We ran DFT (PBE) on LiCrS2 in C2/m and found that its electron effective mass m* is 0.69 m_e. We ran DFT (PBEsol) on TaSiC2 in R3m and found that its density ρ is 7.966 g/cm3, its mean NN distance is 1.955 Å, its unit-cell parameter a is 3.188 Å, its c is 16.56 Å and its average distance from the Ta site to its 4 nearest neighbors is 2.070 Å. We ran HSE06@PBE on h-BN in P6_3/mmc (+2.4% axial strain in the [1-100] direction) and found that its calculated VBM–CBM gap is 4.7 eV. In the lab, unstrained BN (hexagonal, P63/mmc) shows a band gap of 5.9 eV (direct). When Au2BrF in I4_1md is calculated with PBE+D3(BJ), the single-crystal elastic constant C13 is 23.98 GPa, the single-crystal elastic constant C33 is 59.21 GPa, the single-crystal elastic constant C44 is 4.14 GPa, the Poisson's ratio (Hill) is 0.397, the longitudinal sound velocity v_l (polycrystalline) is 1.839 km/s and the transverse elastic wave velocity in the polycrystal is 0.761 km/s. We ran optB86b-vdW on rock-salt CrN (remark: not the ground state) and found that its electronic density of states at the Fermi level N(E_F) is 1.596 states/eV per atom, its mean Fermi velocity ⟨v_F⟩ is 1.902 10⁵ m/s, its spin polarization ratio near the Fermi energy is 73.47 % and its largest single-site spin moment (m_max) is 2.208 μB. Measurements on it find an ordered moment of 2.4 μB (for Cr, in the orthorhombic phase below the Néel point, by neutron diffraction). When YScIn2N4 in Imma (Imma ordered phase, 46% dissimilar pairs) is calculated with DFT (PBEsol), the average volume per atom is 13 A^3/atom. When iridarsenite (IrAs2) in P2_1/c is calculated with revTPSS, the calculated VBM–CBM gap is 0.9 eV. Measurements on IrAs2 (P21/c) find an optical gap of 1.0 eV (arsenopyrite type, powder, 298 K, approximate value, diffuse reflectance). We ran DFT (PBEsol) on K2SbNbO6 in Pmm2 ((100) in-plane biaxial strain of -1%) and found that its average volume per atom is 12 A^3/atom. We ran PET-OMAD-S (machine-learned potential) on Al5BN6 in P3m1 and found that its formation energy from the elements is -1.3 eV atom⁻¹. When TiVC in P3m1 is calculated with r2SCAN meta-GGA, the average volume per atom is 12 A^3/atom. We ran DFT-LDA on S in P3_221 (+3% axial strain in the [1-100] direction) and found that its calculated VBM–CBM gap is 1.6 eV. In experiments on unstrained S (Fddd), the band gap is 2.65 eV (direct). We ran DFT-LDA on SnZnO2 in P4/nmm and found that its electron effective mass m* is 0.36 m_e. When In4TeSeS2 in P3m1 is calculated with PET-OMAD-S+D3(BJ) (machine-learned potential), the lowest zone-center optical phonon frequency (negative if imaginary) is 10.71 cm-1. We ran DFT (PBE) on CdSn4SeTe4 in I4mm and found that its formation energy from the elements is -0.3 eV atom⁻¹. We ran DFT (PBE) on TiW2NbSi4 in Pmm2 (+2.4% uniaxial strain along [100]) and found that its density of electronic states g(E) within roughly 0.2 eV on either side of the Fermi level is 0.512 states/eV per atom, its strain energy per atom is 3.313 meV per atom and its uniaxial stress (tension positive) is 2.712 GPa. We ran DFT (PBE) on MgZn6O7 in Imm2 ((001) in-plane biaxial strain of +3%) and found that its distance from magnesium to the furthest atom in its first coordination sphere is 2.000 Å and its strain perpendicular to the (001) plane is -4.655 %.